[PET-MAD-S 1.6 (machine-learned potential)] PbHg3Te4 (lead mercury telluride) [Pm]: V/N = 38.2 A^3/atom
[HSE06+D3] alpha-carbon monoxide, at a pressure of 1.5 GPa: V/N = 17.7 A^3/atom
[DFT-r2SCAN] LuScGa2O6 (lutetium scandium gallium oxide) [P-3]: harmonic average of the effective mass of holes over crystal directions = 1.580 m_0
[DFT-PBEsol] KCoO2 (potassium cobalt oxide) [R-3m]: VRH shear modulus G = 85.25 GPa, E_Hill = 213.7 GPa, C11 = 293.7 GPa, C12 = 85.39 GPa, C13 = 73.57 GPa, C33 = 252.9 GPa
[DFT-PBEsol] Mn-Pt-Ni compound Mn2Pt2Ni3 [Cmmm]: heat of formation = -0.01 eV/atom
[PET-OMAD-S (machine-learned potential)] ordered In0.5Al0.5Sb [R3m], biaxially strained by +2% in the (0001) plane, cell otherwise fixed (remark: without LO-TO splitting): top zone-centre optical mode = 298 cm-1
[DFT-PBEsol] Sc8C2N2Se3S [C2/m], biaxially strained by -4.5% in the (001) plane, cell otherwise fixed: N(E) within ~0.4 eV of E_F = 0.246 states/eV per atom, total energy per atom referenced to zero strain = 69.84 meV per atom, mean biaxial stress (tension positive) = -17.82 GPa
[r2SCAN+D3(BJ)] C4H6O2S2 [P-1], at a pressure of 6 GPa: V/N = 8.4 A^3/atom; vs experiment: C4H6O2S2 (P-1) at ambient pressure: volume = 10.92 Å³/atom (153 K, diffraction)
[WC] Pb6S2SeTe3 [C2/m], biaxially strained by +1.5% in the (001) plane: V/N = 30.1 A^3/atom
[optB86b-vdW] LuZrNO2 [I212121], at 8 GPa: computed E_gap = 2.25 eV
[DFT (LDA)] Mn-Fe-Al compound MnFe2Al4 [R-3m], at a pressure of 10 GPa (remark: doubtful): N(E) within ~0.4 eV of E_F = 0.493 states/eV per atom, maximum atom-resolved spin moment = 2.519 μB
[PET-OMat-S (machine-learned potential)] Ba-La-Pt compound BaLa2Pt [R-3m] (remark: without LO-TO splitting): top zone-centre optical mode = 117 cm-1